WNi$_{4}$Pd$_{2}$Zn (P$\bar{4}$m2, #115) by MGGAC → theoretical band gap 0.00 eV
Ti$_{2}$AgAl$_{3}$ (P6$_{3}$/mmc, #194) by r²SCAN → energy of formation -0.35 eV/atom
Pd$_{2}$NiSn (P4/nmm, #129) by GGA-PBEsol → lowest optical phonon at the zone centre (negative if imaginary) 89.69 cm⁻¹
Hf$_{2}$Sn (I4/mmm, #139), -1.5% biaxial strain parallel to (001) by MACE-MPA-0 (machine-learned potential) → energy relative to the unstrained cell 4.423 meV/atom, mean in-plane stress, positive in tension -2.102 GPa
Nb$_{3}$In (P6$_{3}$/mmc, #194) by GGA-PBEsol → density of states within about 0.2 eV of the Fermi level 1.307 states/eV per atom
Hf$_{2}$AlN (R$\bar{3}$m, #166) by MACE-MPA-0 (machine-learned potential) → energy of formation -1.06 eV/atom
CoPt$_{5}$ (P4/mmm, #123) by OFR2 → energy of formation -0.04 eV/atom
Fe$_{2}$Co$_{2}$In (R$\bar{3}$m, #166) by PBEsol+DMFT → theoretical band gap 0.00 eV
CaNa2Se2 (P-3m1) by HSE06 → mean electron mass 0.23 m_e
Tl2MgCl2I2 (I4/mmm), at 1.5 GPa by WC → volume 28.8 Å³/atom
NiPtO$_{4}$ (P$\bar{3}$m1, #164), -3% axial strain in the [0001] direction by rVV10 (remark: doubtful: the gap is so narrow that the bands may be inverted) → mean electron mass 1.15 m_e
ordered Cs$_{2}$Se$_{0.25}$S$_{0.25}$Te$_{0.5}$ (P2/m, #10) by PET-OMat-S (machine-learned potential) → energy of formation -1.04 eV/atom
CoPtPdCu (F-43m) by r²SCAN → net moment 0.68 μB/atom
L10 FeNi by SevenNet-0 (machine-learned potential) (remark: without LO-TO splitting) → top optical phonon 284 cm-1
LiZnInSe$_{3}$ (Cm, #8) by GGA-PBEsol → mean electron mass 0.15 m_e
ThMn$_{2}$Si$_{2}$ (I4/mmm, #139), collinear up-up-down state by r²SCAN (remark: doubtful) → volume 16.6 Å³/atom; vs measured: ThMn2Si2 (I4/mmm): volume = 16.97 Å³/atom (diffraction)